r²SCAN+D3(BJ) run on C₁₈H₁₄N₂S₄ (P2₁/c), (100) biaxial strain, ε_∥ = +1%, ε_⊥ = 0 (remark: doubtful) finished: hole effective mass (harmonic mean over directions) = 5.388 m_0
DFT-PBEsol run on titanium nitride finished: cell volume per atom = 9.3 Å^3/atom; vs measured: volume 9.49 Å³/atom (diffraction)
DFT (r2SCAN) run on magnesium cadmium telluride (MgCd₆Te₇) (R3m) finished: enthalpy of formation = -0.63 eV atom⁻¹
PET-MAD-S 1.6 (machine-learned potential) run on lead cadmium sulfide (Pb₄CdS₅) (R3̄m) finished: bulk modulus K = 60 GPa
SevenNet-0 (machine-learned potential) run on intermetallic Ca₂Pt₂In (C2/c), (100)-plane biaxial strain: +0.5% finished: cell volume per atom = 23.5 Å^3/atom
DFT (r2SCAN) run on intermetallic IrRh₆Cd (P4/mmm) finished: calculated band-gap energy = 0.00 eV
DFT-PBEsol run on intermetallic Ti₃Cu₄ (I4/mmm), [110] axis strained uniaxially by +0.75% finished: cell parameter a = 3.109 angstrom, lattice parameter c = 19.51 angstrom, ρ = 7.004 g cm⁻³, average nearest-neighbor distance = 2.558 angstrom, shortest center-to-vertex distance in the Ti coordination polyhedron = 2.583 angstrom, first-shell Ti bond distance (max.) = 3.109 angstrom; vs measured: unstrained Ti3Cu4 (tetragonal, I4/mmm): a = 3.13, c = 19.94 Å
hybrid DFT (HSE06) run on intermetallic Ti₂Co₃Ga (R3̄m) finished: density of states N(E) averaged over approximately E_F ± 0.2 eV = 0.553 states/eV per atom
DFT-PBEsol run on vanadium chromium phosphide (V₂CrP₆) (P6/mmm) finished: ρ = 5.054 g cm⁻³, average nearest-neighbor distance = 2.398 angstrom, cell parameter a = 7.330 angstrom, lattice parameter c = 2.398 angstrom, average nearest-neighbor distance at the 3-coordinate P site = 2.413 angstrom
DFT (r2SCAN) run on hafnium titanium chromium nitride (HfTi₂Cr₂N₅) (R3m) finished: cell volume per atom = 9.7 Å^3/atom
hybrid DFT (HSE06) run on GeMo2C2Sn (I-4m2) finished: cell volume per atom = 16.6 Å^3/atom
AM05 run on cesium iron fluoride (Cs₂FeF₆) (P3̄m1), ferromagnetic order finished: magnetic moment = 0.44 μ_B/atom
hybrid DFT (HSE06) run on MgHg2S3 (Cc) finished: calculated lowest direct bandgap = 1.639 eV
optB86b-vdW run on Sb2InSn (Cmmm) finished: calculated band-gap energy = 0.00 eV
DFT-PBEsol run on intermetallic Ni₇Ag₂ (P6̄2m) finished: density of states N(E) averaged over approximately E_F ± 0.2 eV = 1.761 states/eV per atom, spin polarization near E_F = -80.15 %, shear modulus (VRH average) = 19.99 GPa, aggregate Young's modulus Y (VRH) = 57.80 GPa, elastic modulus C11 = 217.1 GPa, elastic modulus C12 = 206.9 GPa
SCAN+rVV10 run on intermetallic Ag₅Sn₄ (I4/mmm) finished: density of states N(E) averaged over approximately E_F ± 0.2 eV = 0.324 states/eV per atom